Ca$_{2}$Pt$_{9}$B$_{6}$ [R-3m, #166]; DFT (r2SCAN); mean atomic volume 15.0 Å3/atom
Pm$_{2}$Ac$_{3}$AsS$_{3}$ [P3m1, #156]; DFT (r2SCAN) (remark: 4f moments left out; the magnetic order is undecided); magnetic moment 0.15 μ_B/atom
NiCrF$_{6}$ [Fm-3m, #225]; DFT (r2SCAN); computed minimum direct band gap 0.68 eV
NbI$_{4}$Br [I4, #79]; r²SCAN+rVV10; volumetric mass density 4.77 g/cm3; signed distance to the hull of all other phases (positive above) 51 meV atom⁻¹; cohesive energy E$_{c}$ 2.92 eV atom⁻¹
CaIr$_{2}$P$_{2}$ [I4/mmm, #139], no spin; DFT (r2SCAN); mean atomic volume 15.6 Å3/atom; vs lab value: CaIr2P2 (P3221): volume = 17.74 Å³/atom (diffraction)
RbGd$_{2}$CuSe$_{4}$ [Cmcm, #63]; r²SCAN+rVV10; mean atomic volume 26.4 Å3/atom; vs lab value: volume = 26.63 Å³/atom (diffraction)
BaCaTiGeO6 [R3m]; DFT (r2SCAN); computed minimum direct band gap 2.69 eV
Cs$_{2}$Hg$_{3}$Te$_{4}$ [P4$_{2}$/mcm, #132]; r²SCAN+rVV10; G 9 GPa; Young's modulus (Y) 24 GPa
Cs$_{2}$KScBr$_{6}$ [P2$_{1}$/c, #14]; r²SCAN+rVV10; mean atomic volume 36.6 Å3/atom
Gd$_{2}$Pd$_{2}$Cd [P4/mbm, #127]; DFT (r2SCAN); volumetric mass density 9.49 g/cm3; cohesive energy E$_{c}$ 4.23 eV atom⁻¹; N(E$_{F}$) 0.62 per eV per atom
MnGeO$_{4}$ [Pmn2$_{1}$, #31]; r²SCAN+U; mean atomic volume 9.3 Å3/atom
WMoO$_{6}$ [P3, #143], start: r²SCAN; GW (G0W0@r²SCAN); computed electronic band gap 3.69 eV
Zr$_{3}$H$_{4}$ [Fd-3m, #227]; DFT (r2SCAN); volumetric mass density 5.65 g/cm3; cohesive energy E$_{c}$ 4.24 eV atom⁻¹; N(E$_{F}$) 0.161 per eV per atom
KLuTe$_{2}$ [P6$_{3}$/mmc, #194]; hybrid DFT (HSE06); E$_{form}$ -1.54 eV atom⁻¹
TiMn$_{3}$Pt$_{4}$ [Pm-3m, #221]; DFT (r2SCAN); volumetric mass density 13.85 g/cm3; signed distance to the hull of all other phases (positive above) 138 meV atom⁻¹; cohesive energy E$_{c}$ 5.32 eV atom⁻¹; N(E$_{F}$) 0.44 per eV per atom
CsPb$_{2}$InO$_{6}$ [Immm, #71]; r²SCAN+rVV10; volumetric mass density 6.97 g/cm3; signed distance to the hull of all other phases (positive above) 26 meV atom⁻¹; cohesive energy E$_{c}$ 4.03 eV atom⁻¹
Mn$_{3}$SnB [Pm-3m, #221]; DFT (r2SCAN); volumetric mass density 6.74 g/cm3; signed distance to the hull of all other phases (positive above) 100 meV atom⁻¹; cohesive energy E$_{c}$ 3.95 eV atom⁻¹; N(E$_{F}$) 0.48 per eV per atom
H2Si2CO3 [C2]; DFT (PBE); magnetic moment 0.00 μ_B/atom
La$_{2}$Ru [R-3m, #166]; r²SCAN+rVV10; volumetric mass density 7.00 g/cm3; cohesive energy E$_{c}$ 5.27 eV atom⁻¹; N(E$_{F}$) 0.53 per eV per atom
Fe$_{5}$HfS$_{8}$ [R-3m, #166]; r²SCAN linear response; linear-response magnon bandwidth W 116 meV; paramagnetic Curie temperature θ$_{p}$ from linear-response theory -926 K; T$_{C}$^MFA (linear response) 689 K
CaCdF$_{4}$ [P4/mmm, #123]; DFT (r2SCAN); mean atomic volume 13.2 Å3/atom
Li$_{2}$Be$_{3}$GeN$_{4}$ [P-3m1, #164]; DFT (r2SCAN); magnetic moment 0.00 μ_B/atom
TlP (thallium phosphide) [F-43m, #216]; DFT (r2SCAN); volumetric mass density 7.08 g/cm3; cohesive energy E$_{c}$ 2.59 eV atom⁻¹; N(E$_{F}$) 0.006 per eV per atom
KLi$_{3}$S$_{2}$ [P4/nmm, #129]; G0W0@r²SCAN; computed minimum direct gap minus fundamental gap from G0W0, excluding exciton binding 0.03 eV